1. BaSi6N8O (#44), -2.4% biaxial strain in the (001) plane: HSE06+BSE binding energy of the lowest direct exciton 0.666 eV, energy of the lowest bright exciton 5.371 eV, refractive index at 589 nm with excitons 2.097
2. CaAuLi (#44), at 4.5 GPa: HSE calculated band gap 0.00 eV [measured: CaAuLi (Pnma) at ambient pressure: band gap = 0 eV (metallic, no gap)]
3. Hf2SiPTe2 (#115): r2SCAN+D3(BJ) lattice constant a 3.638 Å, lattice constant c 10.02 Å, density 8.401 g/cm³, mean distance to the nearest neighbour 2.738 Å
4. TaMo2CrO6 (R3): r2SCAN+rVV10 (remark: doubtful) density of states within about 0.2 eV of the Fermi level 0.225 states/eV per atom, spin polarisation near the Fermi level -97.22 %, largest spin moment on one atom 2.327 μB
5. Au5InF8 (#82), on the lattice of Ag5InF8: vdW-DF2 density of states within about 0.4 eV of the Fermi level 0.508 states/eV per atom
6. Ta7Al (#65): GGA-PBEsol resistivity at 300 K 71.3 μΩ cm
7. BaLa3Pd (#221): LDA formation energy -0.07 eV/atom
8. CsRbLi2I4 (Imm2), -2% biaxial strain in the (100) plane: DSH calculated band gap 6.17 eV
9. Y2PdZnO6 (#148): HSE volume 11.8 Å³/atom
10. ordered Zn0.5Cd0.5Se0.25Te0.75 (#38): GGA-PBEsol lowest optical phonon at the zone centre (negative if imaginary) 31.03 cm⁻¹
11. GeO2 (#72): HSE calculated band gap 5.32 eV [measured: GeO2 (rutile, P42/mnm): band gap = 4.68 eV (10 K, optical absorption)]
12. ordered Cd0.25Zn0.75Se (#160), -2.4% biaxial strain in the (11-20) plane: evGW0@r2SCAN calculated band gap 2.13 eV [measured: Cd0.25Zn0.75Se (alloy, F-43m): band gap = 2.46 eV (film, 15 K, photoluminescence)]
13. RhSn2 (#140), -1% biaxial strain in the (001) plane: MACE-MPA-0 (machine-learned potential) volume 19.9 Å³/atom [measured: unstrained RhSn2 (I4/mcm): volume = 19.25 Å³/atom (diffraction)]
14. NaCaP (#189): LDA formation energy -0.86 eV/atom
15. Ba2CaRuO6 (#87): GGA-PBEsol (remark: not the ground state) elastic constant C13 76.10 GPa, elastic constant C33 216.2 GPa, elastic constant C44 19.93 GPa, largest spin moment on one atom 1.005 μB, Poisson's ratio (Hill average) 0.349, longitudinal speed of sound in a polycrystal 5.422 km/s
16. Cs3PS3 (R3m): MS0 formation energy -1.07 eV/atom